At the PET-OMat-S (machine-learned potential) level, Cu2ZnSiS4 (Pmn21) shows a volume of 18.3 Å³ per atom. In the lab, it shows a volume of 18.26 Å³/atom (296 K, diffraction).
At the MACE-MPA-0 (machine-learned potential) level, TiRuTe (F4̄3m, No. 216) (lattice fixed to that of TiFeTe) shows a shear modulus (Hill average) of 41.46 GPa, a Young's modulus (Hill average) of 119.0 GPa, an elastic constant C11 of 355.6 GPa, an elastic constant C12 of 277.6 GPa, an elastic constant C44 of 43.17 GPa and a Poisson's ratio (Hill average) of 0.435.
At the DFT-LDA level, ceria (P4₂/mnm, No. 136) shows an energy relative to the fluorite structure of 220.0 meV/atom.
According to DFT (PBE), NaLaZr2O6 (Cmmm) (remark: doubtful) has a mean electron mass of 0.81 electron masses.
According to DFT (PBE), Zr3Ge3N8 (Imm2) (-1% uniaxial strain along [001]) has an energy relative to the unstrained cell of 0.644 meV/atom and a uniaxial stress, positive in tension of -1.513 GPa.
According to DFT (PBE), CoAgCu₃ (Imm2, No. 44) ([010] axis strained uniaxially by -1.5%) has a longest distance from Ag to its first shell of neighbours of 2.760 Å and a mean transverse strain of 0.703 %.
At the DFT-LDA level, FeCoPd (I4mm, No. 107) shows a density of states within about 0.2 eV of the Fermi level of 0.922 states/eV per atom, a mean Fermi velocity of 2.786 10⁵ m/s, a spin polarisation near the Fermi level of -67.57 % and a largest spin moment on one atom of 2.795 μB.
According to GW (G0W0 from PBE), CdHF (F4̄3m, No. 216) has a theoretical smallest direct gap of 3.700 eV.